DFT results

BLYP predicts that BaCdSr2Te4 [Cmmm] (remark: without LO-TO splitting) has a highest Γ-point phonon frequency of 132 cm⁻¹.
Measurements on unstrained Pt3V (Pm-3m) find a volume of 14.59 Å³/atom (diffraction). DFT-PBEsol predicts that L12 Pt3V (+1% strain applied along the [111] axis) has an average volume per atom of 14.6 Å3/atom.